[r²SCAN] MnCuZn6 [P4/mmm], (001) plane strained biaxially by +1% (remark: doubtful): energy difference ΔE with respect to the unstrained lattice = 0.781 meV atom⁻¹
[GGA-PBEsol] ordered RbSbS0.5TeSe0.5 [P1] (remark: doubtful: the cell and its end members may not have kept one structure): enthalpy of mixing ΔH_mix from the P1 end members Rb2Sb2SSe3 and Rb2Sb2STe3 = 13.30 meV atom⁻¹
[GGA-PBEsol] Ba2LaZrO6 [C2/m]: DOS within ~0.2 eV of EF = 0.972 states/eV per atom
[PET-OMAD-S (machine-learned potential)] YSc4GaN6 [P-3m1]: GH = 115.1 GPa, Hill Young's modulus EH = 288.4 GPa, c11 = 378.5 GPa, c12 = 117.8 GPa, c13 = 91.29 GPa, c33 = 393.6 GPa
[HISS] SiO2 [Ibam]: calculated lowest direct bandgap = 8.911 eV [lab value: SiO2 (P42/mnm): optical gap = 8.75 eV (single crystal, 290 K, optical absorption threshold)]
[GGA-PBEsol] V3Mn2Co [P4/mmm]: volume = 11.5 Å³ per atom
[HSE] Zn3Se2O [Cmc21] (remark: doubtful: it includes the strain energy of another functional's geometry): enthalpy of mixing ΔH_mix from the P63mc end members ZnO and ZnSe = 69.06 meV atom⁻¹
[PET-MAD-S 1.6 (machine-learned potential)] ottemannite (Sn2S3) [Pnma], +1% uniaxial strain along [010]: lowest ω_opt(Γ) (< 0 if imaginary) = 29.52 cm^-1
[HSE06+D3(BJ)] TaWS3Te [P3m1], +2% [1-100] uniaxial strain: calculated energy gap = 0.00 eV
[GGA-PBEsol] LaY3Pd4O10 [Pm], (001) plane strained biaxially by +1.2%: lowest ω_opt(Γ) (< 0 if imaginary) = 97.08 cm^-1
[AM05] orthorhombic CrB (remark: without LO-TO splitting): ω_max(Γ) = 855 cm^-1
[MS2] IrPdO4 [Cmmm], (001) biaxial strain, ε∥ = +2.25%, ε⊥ = 0: magnetization M = 0.21 μB per atom